DFT results

We ran PET-OMat-S (machine-learned potential) on intermetallic Hf3Ni2Ga (space group P4/mmm) and found that its minimum optical phonon frequency ω_min at the Γ point (imaginary modes negative) is 47.28 cm⁻¹.
When HfW (space group Fd-3m) is calculated with PBEsol, the density of electronic states g(E) within roughly 0.2 eV on either side of the Fermi level is 1.120 states/eV per atom and the ⟨vF⟩ is 5.469 10⁵ m/s.
When Pd2P4S5O7 (space group P1) is calculated with vdW-DF2, the volume is 17.6 Å3/atom.
When RuRh3 (space group Cmmm) is calculated with PBEsol, the ΔEf is 0.03 eV atom⁻¹.
We ran LAK on CrSi (space group P213) and found that its volume is 12.1 Å3/atom. Experiment gives CrSi (P213) a volume of 12.33 Å³/atom (diffraction).
When BaSrTa2N2O4 (space group I4mm) is calculated with PBEsol, the average electron effective mass is 0.46 m0.
We ran PBEsol on NiPt5Co2 (space group I4/mmm) and found that its ΔEf is -0.05 eV atom⁻¹.
We ran PBEsol on Ca3AuN (space group Pm-3m) (+1.2% uniaxial strain along [001]) and found that its volume is 21.8 Å3/atom. In experiments on unstrained Ca3AuN (Pm-3m), the volume is 22.42 Å³/atom (diffraction).
We ran r²SCAN on the potassium rubidium platinum hydride KRb3Pt2H4 (space group P-4m2) ([100] axis strained uniaxially by -0.8%) and found that its ΔE vs. the undeformed cell is 0.146 meV atom⁻¹ and its σ_uniaxial (tensile > 0) is -0.225 GPa.
When Mg5ZnTeS2Se3 (space group P1) is calculated with r²SCAN, the mass per unit volume is 3.345 g/cm3, the mean NN distance is 2.485 Å, the cell parameter a is 7.204 Å, the b-axis length is 7.213 Å, the lattice parameter c is 7.917 Å and the average distance from S to its 4 nearest neighbors is 2.458 Å.
When TaPt3Zn2 (space group P4/mmm) is calculated with HSE06, the ΔEf is -0.74 eV atom⁻¹.
When CaS3 (space group Aea2) is calculated with HSE06, the calculated minimum direct energy gap is 2.042 eV.
We ran r²SCAN on Mo3W (space group Pm-3n) and found that its electron-phonon coupling strength λ is 0.381 and its conduction-electron mean free path at 300 K is 7.005 nm.
When LiLa2CuO2S2 (space group P-4m2) is calculated with r²SCAN, the cell parameter a is 3.999 Å, the lattice parameter c is 8.561 Å, the mass per unit volume is 5.392 g/cm3 and the mean NN distance is 2.385 Å.
We ran PET-OMat-S+D3(BJ) (machine-learned potential) on HfZrSn2S8 (space group Cm) and found that its bulk modulus B0 is 39 GPa.
We ran r2SCAN+D3(BJ) on HfSSe (space group P3m1) (pressurized to 6 GPa) (remark: without LO-TO splitting) and found that its highest optical phonon frequency at Γ is 351 cm⁻¹.
We ran HSE06 on the lanthanum palladium silicide La2PdSi3 (space group Pmm2) and found that its Debye characteristic temperature from elastic data is 364.9 K.
When the cesium strontium tin telluride Cs2SrSnTe4 (space group I-42m) is calculated with HSE06, the calculated minimum direct energy gap is 2.259 eV.
When the vanadium molybdenum aluminum carbide V3Mo3Al2C4 (space group P3m1) is calculated with PET-MAD-S 1.6 (machine-learned potential), the minimum optical phonon frequency ω_min at the Γ point (imaginary modes negative) is 66.48 cm⁻¹.
We ran HSE06 on Ga2Al2N3As (space group P3m1) (+3% biaxial strain in the (0001) plane) and found that its calculated VBM–CBM gap is 0.00 eV.
When Sn4STe3 (space group R-3m) (-1% uniaxial strain along [11-20]) is calculated with r²SCAN, the minimum optical phonon frequency ω_min at the Γ point (imaginary modes negative) is -69.00 cm⁻¹.
We ran PBEsol on the rubidium gold hydride Rb2AuH5 (space group I4mm) and found that its cell parameter a is 5.907 Å, its lattice parameter c is 8.840 Å, its mass per unit volume is 4.016 g/cm3 and its mean NN distance is 2.003 Å.
We ran LDA on the vanadium zinc aluminum nitride V4ZnAlN2 (space group P-6m2) and found that its ΔEf is -1.07 eV atom⁻¹.
We ran HSE06 on the niobium nickel germanide NbNiGe (space group P63mc) (fixed ZrNiGe cell) and found that its density of electronic states g(E) within roughly 0.2 eV on either side of the Fermi level is 0.308 states/eV per atom.